{"formula": "orthorhombic MgTe", "sg": "No. 36", "case": "P_Te, 1-in-16 doping, with +1.5% equibiaxial strain parallel to (10-10)", "xc": "DFT-PBE", "lattice constant a [Å]": 4.676, "lattice constant b [Å]": 7.714, "lattice constant c [Å]": 7.611, "mean distance from the doped site to its 4 nearest neighbours [Å]": 2.549, "change in volume per atom [%]": -1.917}
{"formula": "TiO2(B)", "case": "(001) surface, 6.3 Å thick film", "lab value": "TiO2 (P42/mnm): ionisation energy = 7.36 eV (single crystal, (001) face, photoelectron spectroscopy)", "xc": "LAK", "ionization potential [eV]": 7.28}
{"formula": "orthorhombic ordered Ge0.5Si0.5O2(100)", "sg": "No. 65", "case": "9.1 Å thick film", "xc": "HSE06@PBE", "electron affinity [eV]": 4.72}
{"formula": "orthorhombic PbSnS2(010)", "sg": "No. 38", "case": "6.1 Å thick film", "xc": "DFT-PBEsol", "ionization potential [eV]": 4.76}
{"formula": "orthorhombic PtNiSi2(100)", "sg": "No. 31", "case": "7.0 Å thick film", "xc": "DFT-PBE", "mean distance to the nearest neighbour [Å]": 2.322, "distance between the film's outermost nuclei [Å]": 5.293, "shortest distance between two atoms [Å]": 2.246}
{"formula": "rhombohedral ordered RuGe0.25Si0.75", "sg": "No. 146", "xc": "DFT (r2SCAN)", "lattice constant a [Å]": 6.680, "lattice constant c [Å]": 8.286}
{"formula": "monoclinic ordered In0.25Al0.25Ga0.5As0.75Sb0.25", "sg": "No. 8", "xc": "r²SCAN+SOC", "remark": "doubtful: it includes the strain energy of another functional's geometry", "formation energy [eV per atom]": -0.37}
{"formula": "hcp Fe(0001)", "sg": "No. 194", "case": "3.8 Å thick film", "lab value": "Fe (Im-3m): work function = 4.31 eV (recommended value for pure surface)", "xc": "rSCAN", "remark": "doubtful", "work function [eV]": 5.22}